DFT results

- Al₁₂Nb (Im3̄), gallium replacing aluminum, sublattice concentration 1/24: DFT-PBEsol a-axis length 7.616 angstrom, mean dopant-site bond length (CN = 11) 2.855 angstrom, lattice volume change on a per-atom basis -0.063 %
- NiCs₂F₆ (Fm3̄m): DFT-PBEsol a-axis length 8.827 angstrom, density ρ 4.235 g/cm³, mean NN distance 2.093 angstrom, minimum nearest-neighbour distance 1.792 angstrom; vs observed: a = 8.92 Å (cubic)
- Ge2Si (F222), As substituting for Ge (next to 4 Si), under -1% of biaxial strain in the (110) plane ({100} on the underlying cubic axes), 5% As: DFT-PBEsol a-axis length 5.551 angstrom, length of lattice vector b 5.661 angstrom, lattice constant c 16.58 angstrom, mean dopant-site bond length (CN = 4) 2.437 angstrom, lattice volume change on a per-atom basis 0.195 %
- WMoS2Te2 (P3m1), Sb substituting for W, 1 in 4: rev-vdW-DF2 a-axis length 3.397 angstrom, lattice constant c 13.18 angstrom, mean dopant-site bond length (CN = 6) 2.831 angstrom, lattice volume change on a per-atom basis 3.548 %
- K₄Br₃Cl (Im3̄m): DFT-PBEsol a-axis length 7.780 angstrom
- InAlAs2 (Cm): DFT-r2SCAN a-axis length 21.61 angstrom, length of lattice vector b 4.149 angstrom, lattice constant c 6.822 angstrom, density ρ 4.750 g/cm³, mean NN distance 2.498 angstrom, lattice parameter β (conventional cell) 90.00 deg
- Mo₂WTaS₈ (P3m1): r2SCAN+D3(BJ) a-axis length 3.209 angstrom, lattice constant c 24.58 angstrom
- Nb₂TiCN₂ (Imm2), hafnium replacing niobium (site 1 of 2), 10% Hf doping: DFT-PBEsol a-axis length 3.074 angstrom, length of lattice vector b 4.355 angstrom, lattice constant c 9.297 angstrom, mean dopant-site bond length (CN = 6) 2.200 angstrom, lattice volume change on a per-atom basis 0.657 %
- InAlN2 (Cm), Zn substituting for Al (site 1 of 3), 1 in 9: DFT-PBE a-axis length 12.37 angstrom, length of lattice vector b 3.346 angstrom, lattice constant c 7.988 angstrom, mean dopant-site bond length (CN = 4) 2.075 angstrom, lattice volume change on a per-atom basis 0.917 %
- Al₂GaN₃ (P3m1), biaxially strained by +2% in the (0001) plane ({111} in cubic notation): DFT-PBE a-axis length 3.210 angstrom, lattice constant c 7.654 angstrom
- Ge2As2Te5 (P-3m1), Bi substituting for Te (next to 6 Ge), 1 in 20: rev-vdW-DF2 a-axis length 4.136 angstrom, mean dopant-site bond length (CN = 6) 2.950 angstrom
- Si4GeC3 (P-43m): DFT-r2SCAN a-axis length 4.660 angstrom
- beta-Si₃N₄, antimony replacing silicon, sublattice concentration 1/12: DFT-PBE a-axis length 7.763 angstrom, lattice constant c 2.986 angstrom, mean dopant-site bond length (CN = 4) 2.051 angstrom, lattice volume change on a per-atom basis 4.598 %
- Sn₂Si₃C₂Ge₃ (P1), gallium replacing tin (site 1 of 2), sublattice concentration 1/6: DFT-r2SCAN a-axis length 3.638 angstrom, length of lattice vector b 5.390 angstrom, lattice constant c 9.898 angstrom, mean dopant-site bond length (CN = 2) 2.083 angstrom, lattice volume change on a per-atom basis -1.968 %
- MoW₂S₃Se₃ (Cm): r2SCAN+D3(BJ) a-axis length 12.92 angstrom, length of lattice vector b 3.239 angstrom, lattice constant c 9.842 angstrom, density ρ 7.606 g/cm³, mean NN distance 2.440 angstrom, lattice parameter β (conventional cell) 122.3 deg
- orthorhombic NiGe (Pnma): DFT-PBE a-axis length 5.401 angstrom, length of lattice vector b 3.478 angstrom, lattice constant c 5.849 angstrom, density ρ 7.938 g/cm³, mean NN distance 2.355 angstrom, minimum nearest-neighbour distance 2.355 angstrom; vs observed: a = 5.381, b = 3.428, c = 5.811 Å (on the paper's own axes)
- MoHfC (P3m1), zirconium replacing hafnium, sublattice concentration 1/9: DFT-PBE a-axis length 3.137 angstrom, lattice constant c 5.009 angstrom, mean dopant-site bond length (CN = 3) 2.270 angstrom, lattice volume change on a per-atom basis 0.277 %
- NbP (I4₁md): DFT-r2SCAN a-axis length 3.336 angstrom, lattice constant c 11.46 angstrom; vs observed: a = 3.334, c = 11.378 Å (β, NbAs type)
- Ge₂Si₃ (P1̄): DFT-r2SCAN a-axis length 3.908 angstrom, length of lattice vector b 5.523 angstrom, lattice constant c 10.34 angstrom
- MnMgS₂ (Pm): DFT-PBE a-axis length 6.169 angstrom, length of lattice vector b 3.531 angstrom, lattice constant c 6.852 angstrom
- ZrHfBr₃Cl₃ (P31m): PBE+D3(BJ) a-axis length 6.596 angstrom, lattice constant c 6.070 angstrom
- hexagonal CdCsBr₃: DFT-r2SCAN a-axis length 7.753 angstrom, lattice constant c 6.764 angstrom, density ρ 4.575 g/cm³, mean NN distance 3.009 angstrom, minimum nearest-neighbour distance 2.792 angstrom; vs observed: a = 7.681, c = 6.726 Å, density = 4.77 g/cm³ (hexagonal)
- BiLi₂SbO₆ (R3): DFT-PBEsol a-axis length 5.352 angstrom, lattice constant c 14.40 angstrom
- MoSeTe (P-6m2), under +1% of biaxial strain in the (0001) plane: rev-vdW-DF2 a-axis length 3.449 angstrom, lattice constant c 13.47 angstrom